Calculated properties

Crystal & Symmetry & System & experiment & Theory & Volume [Å³ per atom] \\
\hline
SrHfAs2O8 & P-3m1 & - & - & GGA-PBEsol & 15.1 \\
normal spinel MgGa2O4 & - & - & - & MACE-MPA-0+D3(BJ) (machine-learned potential) & 10.5 \\
GaAl3N3As & Pm & +0.8% uniaxial strain along [100] & - & HSE & 13.2 \\
ordered YAl0.25Ga0.75O3 & P-1 & - & - & r²SCAN & 10.8 \\
MgCr2SnO6 & R3 & - & - & r²SCAN & 10.4 \\
Na6S2Se & I4/mmm & - & - & r²SCAN & 24.0 \\
InNbO4 & P2/c & - & volume 11.96 Å³/atom (diffraction) & HSE12s+SOC & 11.8 \\
MoRu3 & P63/mmc & - & - & HSEsol+SOC & 13.5 \\
SrMg2Bi2 & I4/mmm & - & - & PET-MAD-S 1.6 (machine-learned potential) & 31.1 \\
SrLa2S2H4 & I4/mmm & - & - & r²SCAN & 17.6 \\
Hf2TiSe4Te2 & C2/m & - & - & r2SCAN+D3(BJ) & 26.2 \\
RbKCl2 & R-3m & - & - & HSE & 34.4 \\
Pb5SnTe6 & C2/m & +1.5% biaxial strain in the (100) plane & - & r2SCAN+rVV10 & 34.2 \\
InGeTe2 & R-3m & -1% uniaxial strain along [1-100] & - & r2SCAN+SOC & 28.3 \\
ordered Si0.5Sn0.5 & P6_3mc & -1% biaxial strain in the (0001) plane & - & GGA-PBEsol & 26.5 \\
Cd2HgSeTe2 & Imm2 & - & - & r2SCAN-L & 33.7 \\
NaCdI3 & C2/m & - & - & r2SCAN+D3(BJ) & 36.1 \\
NbW2Mo & F-43m & - & - & rSCAN & 16.2 \\
ordered Cd0.2Zn0.8Se0.2Te0.8 & R3m & - & - & HISS & 28.5 \\
Cs4CuAg3Po4 & I-42m & - & - & r2SCAN+D3(BJ)-ATM & 36.6 \\
BeZnGeSiAs4 & I-4 & - & - & r²SCAN & 20.7 \\
HfMnFeP2 & F222 & - & - & TM & 12.5 \\
ordered TiSi0.5Ge0.5 & Cmmm & - & - & LDA & 14.5 \\
LaRhAs & I4_1md & -1.5% biaxial strain in the (001) plane & unstrained LaRhAs (I41md): volume 21.84 Å³/atom (diffraction) & SOGGA & 20.9 \\